First-principles data

| Formula | Symmetry | experiment | Method | Volume [Å³/atom] |
|---|---|---|---|---|
| CuAsTe | P21/m | - | DFT-r2SCAN | 26.4 |
| AsSeBr | P2₁/c, #14 | - | r²SCAN+rVV10 | 29.4 |
| AgCu₂TaSe₄ | P4̄2m, #111 | - | DFT-r2SCAN | 24.9 |
| Mo₇Tc₂Pb | Cmcm, #63 | - | r²SCAN+rVV10 | 16.6 |
| Be₅CN₂ | I4̄m2, #119 | - | DFT-r2SCAN | 6.8 |
| Ti₂TaO₂N | P3₁21, #152 | - | DFT-r2SCAN | 10.6 |
| ScCl₃ | P6₃/mmc, #194 | ScCl3 (R-3): volume 26.11 Å³/atom (293 K, diffraction) | r²SCAN+D4 | 30.1 |
| HfNb₃N₆ | P2₁/m, #11 | - | DFT-r2SCAN | 10.2 |
| RhTl | P6/mmm, #191 | - | r²SCAN+rVV10 | 20.4 |
| K₁₃Sc₂₄S₄₀ | R3̄m, #166 | - | r²SCAN+rVV10 | 22.3 |
| SrSO4 | P212121 | SrSO4 (Pnma): volume 12.83 Å³/atom (diffraction) | DFT-HSE06 | 14.4 |
| SrScHf2N4 | R-3m | - | DFT-r2SCAN | 12.8 |
| L12 Ni₃Al | - | - | DFT-r2SCAN | 11.0 |
| Ba9In3O2 | P-3m1 | - | DFT-r2SCAN | 37.3 |
| CuAl₂O₄H | R3̄m, #166 | - | r²SCAN+U | 8.8 |
| AlZr₄N₃ | P6₃/mmc, #194 | - | DFT-r2SCAN | 14.2 |
| Zn₂₈PdO₃₀ | P3, #143 | - | DFT-r2SCAN | 11.8 |
| NaHoSn₂Se₄ | Pbam, #55 | - | DFT-r2SCAN | 26.8 |
| Zr₁₅WO₉N₁₆ | R3, #146 | - | DFT-r2SCAN | 12.7 |
| MoS₈ | P1̄, #2 | - | r²SCAN+D4 | 21.9 |
| MnCo5Pt4 | P21/m | - | DFT-r2SCAN | 13.1 |
| Cu₂GaAlO₄ | C2/m, #12 | - | DFT-r2SCAN | 10.4 |
| rock-salt AgCl | Fm-3m | volume 21.33 Å³/atom (diffraction) | rev-vdW-DF2 | 21.2 |
| Na₂LiCuTe₂ | P4̄m2, #115 | - | HSEsol | 22.9 |